Calculated properties

[WC] MgTaCo2 in Fm-3m: average volume per atom = 13.3 Å3/atom
[r2SCAN] CV2 in P-3m1: average volume per atom = 10.8 Å3/atom [observed: CV2 (Pbcn): volume = 10.99 Å³/atom (diffraction)]
[MACE-MPA-0 (machine-learned potential)] Ag4Mg5Al in P4/mmm: K0 = 55 GPa
[PBEsol] Li2HCl in R-3m, biaxially strained by +3% in the (0001) plane: a-axis length = 3.434 angstrom, cell length c = 15.79 angstrom, ρ_calc = 1.555 g/cm^3, average nearest-neighbor distance ⟨dNN⟩ = 2.338 angstrom, minimum first-shell distance around Li = 2.293 angstrom, distance from lithium to the furthest atom in its first coordination sphere = 2.474 angstrom
[r2SCAN] CdBe4S3Te2 in Imm2: Debye temperature (elastic) = 377.8 K
[PBEsol] Fr2NiF6 in Fm-3m, +1.5% biaxial strain in the (001) plane: hole conductivity effective mass (directional harmonic mean) = 3.205 m0, strain energy = 0.283 meV/atom, mean in-plane stress (negative in compression) = 0.403 GPa
[LDA] CdHfF6 in P4/mmm: lowest optical-branch frequency at the BZ center (negative for an imaginary mode) = -118.8 1/cm
[BEEF-vdW] PtCo2 in Fd-3m: density of states N(E) averaged over approximately EF ± 0.2 eV = 1.483 states/eV per atom, spin polarization around the Fermi energy = -83.05 %, shear modulus (VRH average) = 70.23 GPa, Hill Young's modulus EH = 188.4 GPa, C11 = 270.7 GPa, C12 = 161.8 GPa
[HSE06+D3(BJ)] C16H12N2O8PtS4 in P-1, pressure: 8 GPa: effective mass of electrons = 1.00 m0
[PBEsol] Fe7Pd9 in I4/mmm, +0.5% biaxial strain in the (110) plane (remark: not the ground state): density of states N(E) averaged over approximately EF ± 0.4 eV = 1.515 states/eV per atom, spin polarization around the Fermi energy = -13.11 %, largest on-site spin moment = 2.978 Bohr magnetons, strain energy = 0.744 meV/atom, mean in-plane stress (negative in compression) = 1.524 GPa
[LDA] nickel trialuminide in P63/mmc: average volume per atom = 13.8 Å3/atom
[PBEsol] MnPt2Pd8 in C2/m, opposite spins on successive (110) layers: ρ_calc = 13.48 g/cm^3, average nearest-neighbor distance ⟨dNN⟩ = 2.704 angstrom
[rev-vdW-DF2] elemental sulfur in C2221: average volume per atom = 24.1 Å3/atom [observed: S (Fddd): volume = 26.15 Å³/atom (293 K, diffraction)]
[PBEsol] Ta2NbAsO10 in Cm: mean As-site bond distance (CN = 5) = 1.827 angstrom
[vdW-DF-C09] strontium orthoplumbate in I4/mmm: calculated minimum direct band gap = 1.413 eV [observed: Sr2PbO4 (orthorhombic Pbam): band gap = 1.75 eV (powder, 300 K, UV-Vis diffuse reflectance)]
[EAM (force field)] TaCo5 in P-62m: K0 = 206 GPa
[PBEsol] Hg4Zn2S3Te3 in P3m1, pressure: 6 GPa: average volume per atom = 25.2 Å3/atom
[optB88-vdW] Na2Li2IrO4 in C2/m: net spin moment = 0.09 μB per atom
[HSE06] Cr2TaNbC4 in P2/m: calculated bandgap energy = 0.00 eV
[PBEsol+SOC] MnCoSn2 in P6/mmm, up-up-down spin configuration: largest on-site spin moment = 2.167 Bohr magnetons, largest magnitude of the atomic orbital moment μL = 0.025 Bohr magnetons
[AK13] Ga4AlP2As3 in Imm2: hole conductivity effective mass (directional harmonic mean) = 0.281 m0
[evGW@r²SCAN] KTlO in C2/m: calculated minimum direct band gap = 3.073 eV
[HSE06] W2Ru7Co in P3m1: density of states N(E) averaged over approximately EF ± 0.2 eV = 0.609 states/eV per atom, spin polarization around the Fermi energy = -1.67 %, largest on-site spin moment = 2.042 Bohr magnetons
[r2SCAN] Ti4CuNi in P4/mmm, pressure: 4 GPa: change in cell volume = -2.651 %
[optPBE-vdW] C2Br6Zn in P21/c, pressure: 2 GPa: hole conductivity effective mass (directional harmonic mean) = 1.074 m0
[r²SCAN+D3(BJ)] Se2Te in C2: hole conductivity effective mass (directional harmonic mean) = 0.305 m0, shear modulus (VRH average) = 12.97 GPa, Hill Young's modulus EH = 32.15 GPa, ν_VRH = 0.240
[r2SCAN] BaCaP in P4/nmm (remark: without LO-TO splitting): maximum zone-center phonon frequency (no LO-TO splitting) = 242 1/cm
[r2SCAN] CoPd3GeSi3 in Pm: average volume per atom = 14.3 Å3/atom
[HSE06+D3(BJ)] PbSeS in P-4m2: calculated bandgap energy = 0.00 eV
[HSE06] BaCuSi2 in Cmcm: lowest optical-branch frequency at the BZ center (negative for an imaginary mode) = -158.8 1/cm
[r2SCAN] Al3B4N6As in R3m, biaxially strained by +1.6% in the (0001) plane: average volume per atom = 9.2 Å3/atom
[CHGNet 0.3.0 (machine-learned potential)] Zr5WZn2 in I4/mmm: average volume per atom = 20.0 Å3/atom